Within r2SCAN, Sc3PtAg2 (P4/mmm) is found to have a volume of 19 Å³/atom.
Within r2SCAN, Zr2Cu (C2/m, monoclinic) is found to have a volume of 19 Å³/atom. In experiments on Zr2Cu (I4/mmm), the volume is 19.33 Å³/atom (diffraction).
Within r2SCAN, Ag15AuIn4 (P4/mmm) is found to have a volume of 18 Å³/atom.
Li4Fe2Ti3V3O16 (P1, triclinic) was studied in r2SCAN+U, where its volume equals 10 Å³/atom.
Within r2SCAN, Pd2ZnIn (P4/mmm) is found to have a volume of 16 Å³/atom.
Within r2SCAN, Hf2ZrAl2 (P4/mbm) is found to have a volume of 20 Å³/atom.
C20H14O2 (P-1, triclinic) was studied in r2SCAN+rVV10, where its volume equals 9 Å³/atom. In the lab, it shows a volume of 9.61 Å³/atom (150 K, diffraction).
Within r2SCAN, SrPt3As (I4mm) is found to have a volume of 19 Å³/atom.
Within r2SCAN, NaGdPd2F8 (I422) is found to have a volume of 13 Å³/atom.
Ca2LaPt (Pnma, orthorhombic) was studied in r2SCAN, where its volume equals 32 Å³/atom.
C10H6N2S3 (P21, monoclinic) was studied in r2SCAN+rVV10, where its volume equals 12 Å³/atom. In the lab, it shows a volume of 12.43 Å³/atom (293 K, diffraction).
CaNiAs2O7 (P21/c, monoclinic) was studied in r2SCAN+U, where its volume equals 13 Å³/atom.